| Compound | Symmetry | Method | Result | experimental value |
|---|---|---|---|---|
| Mn4Al3 | C2/m | r²SCAN | bulk modulus 75 GPa | - |
| V3Fe3C | Fd-3m | r²SCAN | bulk modulus 193 GPa | - |
| 3C-SiC | F-43m | Meep, on r2SCAN with the gap of HSE06 | wire-grid extinction ratio at 193 nm 14.6 dB; wire-grid transmittance at 193 nm 5 % | - |
| beta-uranium disilicide | - | r²SCAN | volume 19 Å³/atom | volume 20.08 Å³/atom (diffraction) |